crystal & symmetry & measured & theory & volume [Å³ per atom] \\
\hline
CdS & P4$_2$/mnm & CdS (F-43m): volume = 24.81 Å³/atom (diffraction) & MACE-MPA-0 (machine-learned potential) & 27.7 \\
Hf2CuIn & P4/mmm & - & DFT-LDA & 17.8 \\
CsKZrF$_6$ & P312 & - & GGA-PBEsol & 23.0 \\
K$_2$Na$_2$GeO$_4$ & C2/m & - & DFT-LDA & 14.0 \\